{"formula": "cubic Mn₂Ta₂O₇", "sg": "Fd-3m, #227", "case": "spins ferromagnetic", "xc": "PBEsol+U", "largest spin moment on one atom [μB]": 4.681}
{"formula": "tetragonal Sr₂NiTeO₆", "sg": "I4/m, #87", "xc": "r²SCAN+rVV10", "remark": "not the ground state", "largest spin moment on one atom [μB]": 1.672}
{"formula": "tetragonal Zr₂FeIr₅B₂", "sg": "P4/mbm, #127", "xc": "DFT (PBE)", "largest spin moment on one atom [μB]": 2.970}
{"formula": "GdCu3P3", "sg": "P63/mmc", "xc": "PBE+U", "largest spin moment on one atom [μB]": 6.890}
{"formula": "rhombohedral Cu₂SbFe₃O₈", "sg": "R-3m, #166", "xc": "r2SCAN meta-GGA", "largest spin moment on one atom [μB]": 4.050}
{"formula": "tetragonal V₃Ni₃Sb₄", "sg": "I-4, #82", "xc": "DFT (PBE)", "largest spin moment on one atom [μB]": 1.720}
{"formula": "tetragonal PbMnTiO₄", "sg": "I4mm, #107", "xc": "LDA+U", "largest spin moment on one atom [μB]": 3.513}
{"formula": "triclinic Rb₂K₂Co₃O₅", "sg": "P-1, #2", "xc": "r2SCAN meta-GGA", "largest spin moment on one atom [μB]": 2.520}
{"formula": "rutile-type VF₂", "xc": "WC+U", "largest spin moment on one atom [μB]": 2.474}
{"formula": "orthorhombic VWO₅", "sg": "Pmn2₁, #31", "case": "+2.4% biaxial strain in the (001) plane, other dimensions held", "xc": "r2SCAN meta-GGA", "largest spin moment on one atom [μB]": 0.968, "energy relative to the unstrained cell [meV/atom]": 12.44, "mean in-plane stress, positive in tension [GPa]": 6.359}
{"formula": "huebnerite MnWO₄", "case": "spins ferromagnetic", "xc": "TPSS", "largest spin moment on one atom [μB]": 3.992, "experiment": "MnWO4 (P2/c): ordered moment 4.6 μB (for Mn, at a low temperature, by neutron powder diffraction, on a polycrystal)"}
{"formula": "tetragonal CdMn₂O₄", "sg": "I4₁/a, #88", "xc": "DFT (PBEsol)", "remark": "not the ground state", "largest spin moment on one atom [μB]": 3.632}
{"formula": "Fe4Zn13Si4", "sg": "F-43m", "xc": "DFT (PBE)", "largest spin moment on one atom [μB]": 0.000}
{"formula": "kutnohorite CaMnC₂O₆", "case": "on the lattice of CaMgC2O6", "xc": "mBJ", "largest spin moment on one atom [μB]": 4.571}
{"formula": "hexagonal VMnFe₄", "sg": "P-6m2, #187", "case": "+1.5% biaxial strain in the (0001) plane", "xc": "DFT (PBEsol)", "remark": "doubtful", "largest spin moment on one atom [μB]": 2.849, "energy relative to the unstrained cell [meV/atom]": 5.533, "mean in-plane stress, positive in tension [GPa]": 5.440}
{"formula": "monoclinic Cs₆Cr₂O₇", "sg": "P2₁/c, #14", "xc": "PBE+U", "largest spin moment on one atom [μB]": 1.950}
{"formula": "trigonal Mn₆SSe₄Te", "sg": "P3m1, #156", "case": "on the lattice of Zn6SSe4Te", "xc": "HSE06 hybrid DFT", "largest spin moment on one atom [μB]": 4.497}
{"formula": "cubic EuPt₄Ge₁₂", "sg": "Im-3, #204", "xc": "PBE+U", "largest spin moment on one atom [μB]": 6.720}
{"formula": "Pb2TiMoO6", "sg": "Fm-3m", "xc": "optB88-vdW", "remark": "doubtful", "largest spin moment on one atom [μB]": 0.316}
{"formula": "Ti3VO8", "sg": "P-4m2", "case": "-3% uniaxial strain along [001]", "xc": "DFT-LDA", "largest spin moment on one atom [μB]": 0.978}
{"formula": "tetragonal Gd₂CuO₄", "sg": "I4/mmm, #139", "case": "-1.5% uniaxial strain along [110], other dimensions held", "xc": "DFT (PBEsol)", "largest spin moment on one atom [μB]": 6.771, "energy relative to the unstrained cell [meV/atom]": 3.515, "uniaxial stress, positive in tension [GPa]": -5.547}
{"formula": "rhombohedral NiF3", "sg": "R-3c", "xc": "r2SCAN meta-GGA", "largest spin moment on one atom [μB]": 0.957}
{"formula": "CaV4O8", "sg": "R-3m", "xc": "revPBE", "largest spin moment on one atom [μB]": 1.082}
{"formula": "orthorhombic LiPVO₄", "sg": "Cmcm, #63", "xc": "PBE+U", "largest spin moment on one atom [μB]": 2.710}